Calculated properties

| formula | symmetry | case | functional | remark | result | measured |
|---|---|---|---|---|---|---|
| Co₂LiC₂O₇ | Cc, monoclinic | - | PBE+U | - | lattice constant a 4.812 Å; lattice constant b 8.337 Å; lattice constant c 15.50 Å; β of the conventional cell 92.40 ° | - |
| CdZrO₃ (cadmium zirconate) | Pm-3m, cubic | on the lattice of CaZrO3 | DFT (r2SCAN) | - | density of states within about 0.2 eV of the Fermi level 0.184 states/eV per atom | - |
| AuLi₃B₄C₄ | P2/m, monoclinic | - | DFT (PBE) | - | volume 9 Å³ per atom | - |
| ordered Mg₀.₂₅Zn₀.₇₅Te | P6₃mc, hexagonal | on the lattice of Zn3CdTe4 | DFT (LDA) | - | theoretical smallest direct gap 1.439 eV | unstrained Mg0.25Zn0.75Te (alloy, F-43m): band gap = 2.4 eV (UV-vis-NIR transmittance) |
| ZrSnHf2Si4O16 | Immm | -3.6% biaxial strain in the (001) plane, other dimensions held | r2SCAN+D3(BJ)-ATM | - | hole mass (harmonic mean over directions) 1.524 m_e; energy relative to the unstrained cell 54.36 meV/atom; mean in-plane stress, positive in tension -26.20 GPa | - |
| cubic perovskite barium metatitanate | - | - | PBE+U | - | volume 13 Å³ per atom | volume = 12.86 Å³/atom (diffraction) |
| WVO₅ | I4mm, tetragonal | at 4.5 GPa | DFT (PBEsol) | - | change in volume -3.149 % | - |
| cubic lithium iodide | - | at 1 GPa | DFT (PBE) | - | volume 26 Å³ per atom | LiI (Fm-3m) at ambient pressure: volume = 27.00 Å³/atom (diffraction) |
| L12 FeNi₃ | Pm-3m, cubic | at 2.5 GPa | WC | - | density of states within about 0.2 eV of the Fermi level 0.701 states/eV per atom; mean Fermi velocity 3.131 10⁵ m/s; spin polarisation near the Fermi level -56.62 %; largest spin moment on one atom 2.886 μB | FeNi3 (Cu3Au type, Pm-3m) at ambient pressure: ordered moment = 2.99 μB (for Fe, ordered state) |
| CrMoS₂Se₂ | P3m1, trigonal | +2.4% biaxial strain in the (0001) plane, other dimensions held | rev-vdW-DF2 | - | energy relative to the unstrained cell 13.97 meV/atom; mean in-plane stress, positive in tension 5.032 GPa | - |
| ordered Si₀.₅Ge₀.₅O₂ | Cmmm, orthorhombic | -2.25% biaxial strain in the (001) plane | DFT (PBEsol) | - | volume 8 Å³ per atom | - |
| ordered TaWSe₃.₅Te₀.₅ | P1, triclinic | - | revTPSS | doubtful | density of states within about 0.4 eV of the Fermi level 0.480 states/eV per atom | - |